Buckingham (force field) run on rutile TiO2, +0.75% biaxial strain in the (001) plane (remark: without LO-TO splitting) finished: top zone-centre optical mode = 848 cm-1; vs observed: unstrained TiO2 (rutile, P42/mnm): highest zone-centre phonon 826 cm⁻¹ (Raman-active B2g mode)
PBEsol run on ScGaO3 (R32) finished: V/N = 10.6 Å³/atom
rev-vdW-DF2 run on SbTaSe4 (P-6m2, #187), -3% biaxial strain in the (0001) plane finished: D(E) averaged from about 0.2 eV below to about 0.2 eV above E_F = 0.665 states/eV per atom, strain-induced change in total energy = 21.53 meV/atom, mean in-plane stress σ_∥ (positive = tensile) = -4.713 GPa
PBE+D3(BJ) run on SiSe2 (Ibam, #72), -3.6% uniaxial strain along [001] finished: length of lattice vector a = 5.623 Å, b lattice parameter = 9.888 Å, lattice parameter c = 5.630 Å, ρ_calc = 3.948 g/cc, mean nearest-neighbour distance = 2.289 Å, minimum first-shell coordination distance d_min of Se = 2.289 Å; vs observed: SiSe2 (Ibam): a = 6.003 Å (quoted from Pearson's Handbook, on the paper's own axes); unstrained SiSe2 (Ibam): density 3.65 g/cm³
PET-MAD-S 1.6+D3(BJ) (machine-learned potential) run on WSSe (P-3m1, #164), -1% biaxial strain in the (0001) plane finished: strain-induced change in total energy = 3.312 meV/atom, mean in-plane stress σ_∥ (positive = tensile) = -2.776 GPa
SevenNet-0 (machine-learned potential) run on Pt2Sb3 (P63/mmc, #194) finished: formation energy = -0.41 eV atom⁻¹
PBE+D3 run on K2NaAlF6 (Fm-3m), +3% biaxial strain in the (110) plane finished: V/N = 14.5 Å³/atom; vs observed: unstrained K2NaAlF6 (Fm-3m): volume 13.36 Å³/atom (diffraction)
SevenNet-l3i5 (machine-learned potential) run on NaInO2 (P4mm) finished: V/N = 14.5 Å³/atom
PET-OMAD-S (machine-learned potential) run on Cu2O (Pn-3m), +2.4% biaxial strain in the (001) plane, other dimensions held finished: strain-induced change in total energy = 10.50 meV/atom, mean in-plane stress σ_∥ (positive = tensile) = 5.271 GPa
PBEsol run on Ba2S3 (I41md, #109), +1.5% uniaxial strain along [001] finished: length of lattice vector a = 5.849 Å, lattice parameter c = 16.15 Å, ρ_calc = 4.458 g/cc, mean nearest-neighbour distance = 2.660 Å, minimum first-shell coordination distance d_min of S = 2.101 Å, longest S bond length in the first coordination shell = 3.259 Å; vs observed: unstrained Ba2S3 (I41md): a = 6.112, c = 15.95 Å (single crystal, X-ray diffraction), density 4.13 g/cm³ (single crystal, X-ray density, X-ray diffraction)
PBE run on YSc2InN4 (R3m, #160), +1.5% biaxial strain in the (0001) plane, other dimensions held finished: calculated E_gap = 0.81 eV
PBEsol run on Na2GeO3 (Cmc21, #36), at 15 GPa finished: calculated E_gap = 3.52 eV